Ta$_2$TiC$_3$ (10$\bar{1}$0) (space group No. 164), 10.8 Å thick; GGA-PBEsol; mean NN distance: 2.074 Å; separation of the film's two opposite outermost atomic planes: 9.502 Å; smallest interatomic separation: 2.001 Å
HfSnO$_4$ (100) (space group No. 65), 13.4 Å thick; LDA; computed E$_g$: 1.49 eV
Nb2WO8 (space group Cmmm); GGA-PBE; electron effective mass: 0.37 m_0
SiGe (space group No. 166); LDA; computed E$_g$: 0.25 eV [experiment: Si0.5Ge0.5 (alloy, amorphous): optical gap = 1.45 eV (film, hydrogenated a-Si,Ge:H, about 50 at.% Ge, glow discharge, Tauc plot)]
In$_2$GaAs$_3$ (11$\bar{2}$0) (space group No. 156), 4.2 Å thick; GGA-PBEsol; valence band maximum below the vacuum level: 5.18 eV
CdZnO$_2$ (010) (space group No. 26), 6.0 Å thick; GGA-PBEsol; specific surface energy: 0.77 J/m²
MoNbTe$_4$ (space group No. 187); LDA; electronic DOS in a window of about ±0.4 eV centered on the Fermi energy: 0.474 states/eV per atom
costibite cobalt sulfoantimonide (space group No. 31), antimony-site niobium, sublattice concentration 1/8; GGA-PBE; electronic DOS in a window of about ±0.4 eV centered on the Fermi energy: 0.206 states/eV per atom
B2 muriate of potash (space group No. 221); GGA-PBE; lattice parameter a: 3.835 Å; density: 2.194 g cm⁻³; mean NN distance: 3.321 Å; smallest interatomic separation: 3.321 Å [experiment: KCl (cubic, Fm-3m): density = 1.987 g/cm³]
hexagonal Gd2O3 (space group P-3m1); GGA-PBEsol; volume: 13.9 Å³/atom [experiment: Gd2O3 (Ia-3): volume = 15.80 Å³/atom (293 K, diffraction)]
CaAu$_2$Cd, (110) surface slab, approx. thickness 7 Å, Ag instead of the outermost Ca; optB86b-vdW; workfunction: 4.63 eV
W$_6$Mo (110) (space group No. 12), 8.6 Å thick; GGA-PBEsol; specific surface energy: 3.80 J/m²
AgCu$_2$Sn (001) (space group No. 63), 8.8 Å thick; r²SCAN; workfunction: 4.53 eV
Hf$_2$Zr$_3$TiC$_2$N$_4$ (space group No. 38); GGA-PBE; E$_{form}$: -1.49 eV per atom
MgCdF$_4$ (space group No. 65), neutral vacant magnesium site, in-plane biaxial strain of +1.5%, (010)-oriented ({110} in the tetragonal setting), supercell size 24 atoms, elemental reference states; GGA-PBEsol; ΔE$_f$: 11.87 eV
CdHg$_4$S$_5$ (11$\bar{2}$0) (space group No. 160), 6.2 Å thick; MACE-MPA-0 (machine-learned potential); specific surface energy: 0.23 J/m²